DFT results

When Se substituting for S (next to 1 Mg and 3 Ti) in Mg2ScTi3S8 [R-3m] (1 in 16) is calculated with LDA (remark: doubtful: the average over energy may be far from the value at the Fermi level itself, and can even change the other way), the density of states within about 0.4 eV of the Fermi energy is 0.684 states/eV per atom. When CdSbO3 [R3] is calculated with revTPSS (remark: doubtful: it includes the strain energy of another functional's geometry), the formation enthalpy is -1.25 eV/atom. When Cu substituting for Ag in CaAg2In5 [Immm] (1 in 6) is calculated with PET-MAD-S 1.6 (machine-learned potential), the substitutional energy is 0.07 eV. We ran PBEsol on a (11-20) thin film of PdSbSr (≈9-Å-thick layer with the outermost Sb substituted by As, indices in the ordered crystal's lattice basis) and found that its density of states within about 0.2 eV of the Fermi energy is 0.787 states/eV per atom. We ran HSE06 on a neutral Ti-on-Bi antisite in Ti4GeC2Bi [P-6m2] (32-atom cell, from the pure elements) (remark: doubtful: it includes the strain energy of another functional's geometry) and found that its formation energy is -0.55 eV. We ran r2SCAN on ordered Mo1.5W0.5CrPdN [Fmmm, no. 69] (remark: doubtful) and found that its average distance from W to its 2 nearest neighbors is 2.032 Å. When a GeHfO8Ti2(001) slab [Immm, no. 71] (slab thickness = 9.8 Å) is calculated with HSE06, the calculated bandgap is 3.10 eV. When the (001) surface of Au2Cu [I4/mmm] (17.2 Å film) is calculated with HSE06 (remark: doubtful: the k-mesh, or the interpolation on it, may be too coarse), the vacuum work function is 4.86 eV. When Ir substituting for Lu in Lu2Si2O7 [C2/m] (1 in 6) is calculated with mBEEF, the calculated largest eigenvalue gap in the neighborhood of the Fermi level is 2.845 eV and the calculated HOMO-LUMO gap is 2.845 eV. Experiment gives undoped Lu2Si2O7 (C2/m) an optical gap of 7.15 eV (10 K, exciton peak in synchrotron VUV luminescence excitation). We ran r2SCAN on AuCa3Ge2In3 [P-62m, no. 189] and found that its density of states within about 0.4 eV of the Fermi energy is 0.199 states/eV per atom. When a neutral silicon-on-iron antisite defect (Si_{Fe}) in FeMnSi2 [P4/mmm, no. 123] (supercell size: 32 atoms, reference: pure elements) is calculated with SCAN+rVV10 (remark: doubtful: it includes the strain energy of another functional's geometry), the formation energy is 2.35 eV. We ran r2SCAN on a neutral tantalum-on-antimony antisite defect (Ta_{Sb}) in Sb2TaTi5 [P-4m2, no. 115] (supercell size: 32 atoms, reference: pure elements) and found that its formation energy is 1.13 eV.